DFT results

TiRhAg2 in I4/mmm (at 1.5 GPa) was studied in HSE06, where its lowest zone-center optical phonon frequency (negative if imaginary) equals -71.37 cm-1.

gallium(III) sulfide (Ga₂S₃) in Fddd, No. 70 was studied in DD-r²SCANH, where its theoretical band gap equals 1.71 eV. As measured, Ga2S3 (Cc) has a band gap of 3.2 eV.

ruthenium (Ru) (uniaxial strain ∥ [112̄0]: -1.5%) was studied in r²SCAN, where its electronic density of states near the Fermi level (within about 0.2 eV) equals 0.769 states/eV per atom, its mean magnitude of the group velocity on the Fermi surface equals 6.829 10⁵ m/s and its applied uniaxial stress (σ > 0 for tension) equals -8.514 GPa.

Within HSE06, Be₂SSe in P4̄m2, No. 115 (at a pressure of 2 GPa) is found to have a cell volume per atom of 15.3 Å3/atom.

Ti₄NbWAl₆ in C2/m, No. 12 was studied in optB86b-vdW (remark: doubtful: it includes the strain energy of another functional's geometry), where its formation energy equals -0.34 eV per atom.

Within optB88-vdW, Pd₂SiGeS₆ in Cm, No. 8 is found to have a Γ-point frequency of the computational cell's topmost phonon branch of 529.9 cm-1 and a ΔH_mix relative to PdGeS₃ (C2/m) and PdSiS₃ (C2/m) of 1.573 meV/atom.

Within SevenNet-0 (machine-learned potential), V₆Pd₂CuAu in Amm2, No. 38 is found to have a bulk modulus K of 208 GPa.

Au₂InScSe₃S in P1, No. 1 was studied in r²SCAN+SOC, where its electron effective mass m* equals 0.57 mₑ.

Within r²SCAN+D3(BJ)-ATM, strontium indium sulfide (SrIn₂S₄) in I422, No. 97 is found to have a harmonic average of the effective mass of holes over crystal directions of 0.904 mₑ.

Pb₂GeSn in P3m1, No. 156 ((0001) in-plane biaxial strain of -1.6%) was studied in PET-OMat-S (machine-learned potential), where its E(ε) − E(0) equals 3.804 meV/atom and its mean in-plane stress (negative in compression) equals -1.042 GPa.

In₃GaO₆ in R3, No. 146 was studied in r²SCAN (remark: without LO-TO splitting), where its maximum zone-center phonon frequency (no LO-TO splitting) equals 632 cm-1.

AcScTeO6 in P312 was studied in PBEsol, where its lowest zone-center optical phonon frequency (negative if imaginary) equals 89.95 cm-1, its mean electronic dielectric constant ε∞ equals 3.934, its mean long-wavelength refractive index equals 1.983 and its ne − no equals -0.116.

Within HSE06+BSE, calcium tungstate (CaWO₄) in P2/c, No. 13 is found to have a binding energy Eb of the lowest-energy direct exciton of 1.381 eV, an E_opt (first bright exciton) of 4.280 eV and a refractive index n at 589 nm with electron-hole interaction of 2.120. In experiments on CaWO4 (scheelite, I41/a), the refractive index is 1.918 (at 589 nm).

Zr₂S in P6₃/mmc, No. 194 was studied in r²SCAN, where its cell volume per atom equals 20.4 Å3/atom.

CoPt₃ in C2/m, No. 12 was studied in mBEEF (remark: doubtful: the run may have ended in a false, metastable or unconverged electronic or spin state), where its magnetic moment per atom equals 0.71 μ_B/atom. As measured, Co0.25Pt0.75 (Pm-3m) has a saturation moment per atom of 0.7 μB.

B₂NAs in P4̄m2, No. 115 (at a pressure of 2.5 GPa) was studied in PBEsol, where its cell volume per atom equals 9.3 Å3/atom.

Within PBEsol, TiAgAl2 in Fm-3m is found to have a single-crystal elastic constant C44 of 49.44 GPa, a polycrystalline Poisson's ratio ν (Hill average) of 0.369, a longitudinal sound speed in the polycrystalline material of 5.230 km/s, a polycrystalline transverse sound velocity of 2.380 km/s and a Debye temperature derived from elastic moduli of 318.2 K.

AuCuAl in P3m1, No. 156 was studied in HSE06, where its formation energy equals -0.22 eV per atom.

W₂CoIr₃ in R3̄m, No. 166 was studied in r²SCAN (remark: not the ground state; doubtful), where its lowest zone-center optical phonon frequency (negative if imaginary) equals -101.1 cm-1.

LaSeO₃F in P1̄, No. 2 (uniaxial strain ∥ [001]: -1.5%) was studied in r²SCAN, where its E(ε) − E(0) equals 1.919 meV/atom and its applied uniaxial stress (σ > 0 for tension) equals -2.119 GPa.

Within HSE06, Zr₄CO in P2/m, No. 10 is found to have an electronic density of states near the Fermi level (within about 0.2 eV) of 0.586 states/eV per atom, a G_VRH of 76.09 GPa, a Young's modulus (Voigt–Reuss–Hill average) of 195.4 GPa, a polycrystalline Poisson's ratio ν (Hill average) of 0.284, a longitudinal sound speed in the polycrystalline material of 6.191 km/s and a polycrystalline transverse sound velocity of 3.399 km/s.

MgZnK₂F₆ in Fm3̄m, No. 225 was studied in PET-MAD-S 1.6 (machine-learned potential), where its formation energy equals -3.23 eV per atom.

Within r²SCAN, Cs₃AgMoWO₈ in P3m1, No. 156 (same cell size and shape as Cs₃NaMoWO₈) (remark: without LO-TO splitting) is found to have a maximum zone-center phonon frequency (no LO-TO splitting) of 936 cm-1.

SiGe₄C in P3m1, No. 156 was studied in PBEsol, where its formation energy equals 0.41 eV per atom.